Calculated properties

H$_{8}$N$_{2}$S$_{2}$Si$_{4}$ (C2/c, No. 15) (-1% biaxial strain in the (100) plane) was studied in rVV10, where its calculated E$_{g}$ (direct) equals 3.242 eV.
SrLaF$_{5}$ (strontium lanthanum fluoride) (C2/c, No. 15) was studied in hybrid DFT (HSE06), where its calculated E$_{g}$ (direct) equals 9.166 eV.
C$_{12}$H$_{24}$N$_{2}$Se$_{2}$ (P$\bar{1}$, No. 2) was studied in r2SCAN+D3(BJ)-ATM+SOC, where its calculated E$_{g}$ (direct) equals 1.785 eV.
Ti2Fe2Rh2GaAl (P-4m2) (+2.25% shear strain between [100] and [001]) was studied in HISS, where its calculated E$_{g}$ (direct) equals 1.494 eV, its total energy per atom referenced to zero strain equals 3.500 meV atom⁻¹ and its shear stress component equals 3.887 GPa.
Within DFT (LDA), Li2AuTaSe2S2 (Fmm2) (on the lattice of Li2AgTaSe2S2) is found to have a calculated E$_{g}$ (direct) of 0.873 eV.
MgPb$_{3}$Se$_{4}$ (magnesium lead selenide) (P$\bar{4}$3m, No. 215) was studied in LDA (VWN), where its calculated E$_{g}$ (direct) equals 0.840 eV.
Within hybrid DFT (HSE06), FH$_{5}$K$_{2}$Sn (I4mm, No. 107) is found to have a calculated E$_{g}$ (direct) of 2.994 eV and a median optical transition energy of 8.493 eV.
Within DFT (PBEsol), Sr$_{4}$MgZnSb$_{4}$ (strontium magnesium zinc antimonide) (Cm, No. 8) (+0.75% biaxial strain in the (001) plane) is found to have a calculated E$_{g}$ (direct) of 0.736 eV.
Br$_{4}$OW (I4, No. 79) (-1.5% biaxial strain in the (001) plane) was studied in hybrid DFT (HSE06), where its calculated E$_{g}$ (direct) equals 1.746 eV.
Within DFT (LDA), Ca$_{2}$Lu$_{2}$O$_{5}$ (calcium lutetium oxide) (P4/mmm, No. 123) is found to have a calculated E$_{g}$ (direct) of 1.670 eV.
C$_{4}$H$_{8}$N$_{3}$O$_{4}$As (P1, No. 1) was studied in DFT (LDA), where its calculated E$_{g}$ (direct) equals 3.508 eV.
C12H12O4 (C2/m) (at 4.5 GPa) was studied in r2SCAN+D3(BJ), where its calculated E$_{g}$ (direct) equals 4.494 eV.
Within M05-2X, Ca$_{2}$ZrTiN$_{4}$ (calcium zirconium titanium nitride) (P4mm, No. 99) is found to have a calculated E$_{g}$ (direct) of 5.170 eV.
Within CAM-B3LYP, X2-O$_{5}$SiY$_{2}$ (C2/c, No. 15) (+1% biaxial strain in the (010) plane) is found to have a calculated E$_{g}$ (direct) of 9.625 eV. Experimentally, unstrained O5SiY2 (C2/c) has an optical gap of 6.69 eV (8 K).
Within GW (G₀W₀@r2SCAN), C$_{2}$Cl$_{16}$Si$_{6}$ (P$\bar{1}$, No. 2) (at 1.5 GPa) is found to have a calculated E$_{g}$ (direct) of 7.308 eV.
C$_{5}$FeSe$_{5}$ (C2/c, No. 15) was studied in TPSSh, where its calculated E$_{g}$ (direct) equals 2.353 eV.
Within r2SCANh, BaPdO$_{3}$ (barium palladium oxide) (P6$_{3}$mc, No. 186) (on the lattice of CaPdO3) is found to have a calculated E$_{g}$ (direct) of 3.136 eV.
Within B3LYP, Mg5HgSSe5 (R3) is found to have a calculated E$_{g}$ (direct) of 3.180 eV.
Within hybrid DFT (HSE06), ScAg3As2O8 (C2/m) is found to have a calculated E$_{g}$ (direct) of 2.883 eV.
MgZn$_{2}$O$_{3}$ (magnesium zinc oxide) (P$\bar{3}$m1, No. 164) was studied in DD-r2SCANH, where its calculated E$_{g}$ (direct) equals 4.221 eV. Experiment gives MgZn2O3 (alloy, P63mc) a band gap of 3.99 eV (film, optical transmission).
Within WC, NaF$_{5}$ (sodium fluoride) (I4$_{1}$/amd, No. 141) (at 5 GPa) is found to have a calculated E$_{g}$ (direct) of 1.062 eV.
CsK2Au3C6 (C2/m) was studied in optB88-vdW, where its calculated E$_{g}$ (direct) equals 2.156 eV.
zinc-blende AlAs (F$\bar{4}$3m, No. 216) (-2% biaxial strain in the (001) plane) was studied in HSE06@PBE, where its calculated E$_{g}$ (direct) equals 2.868 eV. As measured, unstrained AlAs (zincblende, F-43m) has a smallest direct gap of 3.0 eV.
Within HSE06+D3(BJ), C$_{8}$H$_{5}$ClN$_{4}$ (P$\bar{1}$, No. 2) (at 3 GPa) (remark: doubtful: the cell isn't fully relaxed) is found to have a calculated E$_{g}$ (direct) of 3.636 eV and a harmonic average of the effective mass of holes over crystal directions of 1.236 m_0.
H$_{8}$N$_{2}$S$_{2}$Sn$_{4}$ (C2/c, No. 15) (+2% biaxial strain in the (001) plane) was studied in hybrid DFT (HSE06), where its calculated E$_{g}$ (direct) equals 2.894 eV.
Within MS2, Mg$_{2}$O$_{4}$Si (P$\bar{3}$m1, No. 164) (-2.4% biaxial strain in the (0001) plane) is found to have a calculated E$_{g}$ (direct) of 5.442 eV. In experiments on unstrained Mg2O4Si (forsterite, Pnma), the band gap is 8.8 eV.
Within HISS, In6GaSb7 (R3) is found to have a calculated E$_{g}$ (direct) of 0.759 eV.
GeS$_{6}$Sn$_{2}$ (R$\bar{3}$, No. 148) was studied in PBE0, where its calculated E$_{g}$ (direct) equals 2.930 eV.
PbS (P63mc) (+2% biaxial strain in the (0001) plane) was studied in DFT (LDA) (remark: doubtful: the gap is so narrow that the bands may be crossed or inverted), where its calculated E$_{g}$ (direct) equals 0.141 eV. In experiments on unstrained PbS (rocksalt, Fm-3m), the smallest direct gap is 0.41 eV (300 K).
Within hybrid DFT (HSE06), C14H26PdO6 (P-1) is found to have a calculated E$_{g}$ (direct) of 4.082 eV.
SeSn$_{2}$Te (Cm, No. 8) was studied in MS0, where its calculated E$_{g}$ (direct) equals 0.732 eV.
Ga$_{2}$ScAlO$_{6}$ (gallium scandium aluminum oxide) (C2/m, No. 12) (on the lattice of Lu2ScAlO6) was studied in hybrid DFT (HSE06), where its calculated E$_{g}$ (direct) equals 2.481 eV and its harmonic average of the effective mass of holes over crystal directions equals 1.093 m_0.